DFT results

HSE06 run on Cu5Ti2I13 in P1 finished: calculated least direct gap = 1.10 eV
r2SCAN+rVV10 run on AgSbP2Se6 in #163 finished: calculated least direct gap = 1.39 eV
HSE06 run on SrBC2Cl in P1 finished: calculated least direct gap = 0.72 eV
HSE06 run on KAuBr3 in #12 finished: calculated least direct gap = 1.01 eV
HSE06 run on platinum(II) iodide (PtI2) in #229 finished: calculated least direct gap = 0.82 eV
HSE06 run on BaMg(SO4)2 in #164 finished: calculated least direct gap = 7.63 eV
r2SCANh run on manganese chromate (MnCrO4) in #13 finished: calculated least direct gap = 1.50 eV, density = 5.21 g/cm³
HSE06 run on Mg3BN3 in R-3c finished: calculated least direct gap = 2.55 eV
HSE06 run on MgAlSiN3 in #4 finished: calculated least direct gap = 5.80 eV
HSE06 run on Ti5Se4S2Cl8 in #143 finished: calculated least direct gap = 0.78 eV
HSE06 run on silver hexafluoroarsenate (AgAsF6) in #225 finished: calculated least direct gap = 4.07 eV
HSE06 run on lanthanum pentaphosphide (LaP5) in #11 finished: calculated least direct gap = 1.35 eV
HSE06 run on SrCrO2 in P4/mmm finished: calculated least direct gap = 2.52 eV
r2SCAN+U run on BaThTi2O6 in P-1 finished: calculated least direct gap = 1.29 eV
r2SCAN run on LiPdGaF6 in P-31c finished: calculated least direct gap = 2.59 eV
r2SCAN+rVV10 run on Li10Tl2S7 in Pmm2 finished: calculated least direct gap = 0.67 eV
HSE06 run on Ba2Mg(BO3)2 in #166 finished: calculated least direct gap = 6.75 eV
HSE06 run on IrSbSe2S in #62 finished: calculated least direct gap = 1.68 eV
HSE06 run on AgAuBr2 in #12 finished: calculated least direct gap = 2.51 eV
HSEsol run on Li3NbS4 in #217 finished: calculated least direct gap = 2.23 eV, density = 3.04 g/cm³, energy above competing phases = 17 meV/atom; vs experimental value: Li3NbS4 (rock salt): density = 2.92 g/cm³ (powder, mechanochemically prepared, may contain amorphous phase, gas pycnometry)
HSE06 run on B1 holmium nitride (remark: 4f levels left out) finished: calculated least direct gap = 1.32 eV; vs experimental value: HoN (Fm-3m): smallest direct gap = 1.48 eV (film, optical spectroscopy)
HSE06 run on K3Sr2Y3Se8 in #6 finished: calculated least direct gap = 2.09 eV
HSE06 run on CsLaCd2S4 in #166 finished: calculated least direct gap = 2.85 eV
r2SCAN+U run on Sr2NdFe3O9 in #165 (remark: 4f levels left out) finished: calculated least direct gap = 0.46 eV